First-principles data

1. delafossite copper aluminum oxide (R-3m), Zn-for-Cu substitution, 1 in 7: TPSS (remark: doubtful: it includes the strain energy of another functional's geometry) substitution energy 0.53 eV
2. K5Ba2Sb3 (I4/mmm): HSEsol computed smallest direct gap 1.054 eV
3. Tl2TiF6 (P-3m1): PBEsol energy of formation -2.75 eV per atom
4. 2H-copper gallium oxide, neutral Ga vacancy, 32-atom cell, from the pure elements: SevenNet-l3i5 (machine-learned potential) defect formation energy 6.21 eV
5. PdAl (P213): PBEsol (remark: doubtful: it includes the strain energy of another functional's geometry) energy of formation -0.92 eV per atom [expt.: PdAl (phase not stated): formation enthalpy -180 kJ/mol]
6. 2H-SiC (P63mc), neutral Si vacancy, 48-atom cell: PBE net spin moment of the cell 2 μB, largest spin moment on one atom 0.243 μB
7. BaAuAs (P63/mmc), Ca substituting for Ba, 1 in 8: PBEsol lattice constant a 4.526 Å, lattice constant c 8.897 Å, mean distance from the doped site to its 12 nearest neighbours 3.376 Å, change in volume per atom -2.047 %
8. Au2Cu (P-3m1), Ni substituting for Cu, 1 in 9: SevenNet-l3i5 (machine-learned potential) substitution energy 0.38 eV
9. HfSnO4 (P21/m), (010)-oriented surface, 6.9 Å film: RPBE electron affinity 3.66 eV
10. ZrTiO4 (Pmma), Nb substituting for Ti, 12.5% Nb: PBEsol (remark: doubtful) net spin moment of the cell 0.103 μB, largest spin moment on one atom 0.018 μB
11. Zr2CS MAX phase (P63/mmc), neutral H interstitial, 32-atom cell, from the pure elements: r²SCAN+rVV10 (remark: doubtful: it includes the strain energy of another functional's geometry) defect formation energy 1.19 eV
12. zinc-blende mercury selenide, (110)-oriented surface, 10.9 Å film: PBEsol electron affinity 4.94 eV
13. Sn2GeSTe2 (P3m1), (11-20)-oriented surface, 6.3 Å film: HSE06 electron affinity 4.02 eV
14. smithsonite (zinc carbonate) (R-3c): PET-OMat-S (machine-learned potential) volume 9.8 Å³ per atom [expt.: volume 9.39 Å³/atom (diffraction)]
15. CaCd2P2 (P-3m1), As-for-P substitution, 1 in 12: PBE+D3(BJ) computed widest gap near the Fermi level 0.939 eV, computed gap between filled and empty levels 0.939 eV [expt.: undoped CaCd2P2 (P-3m1): band gap 1.58 eV (powder, photoluminescence)]
16. InI (Cmcm), (001) surface, 9.4 Å film: PBEsol electron affinity 3.58 eV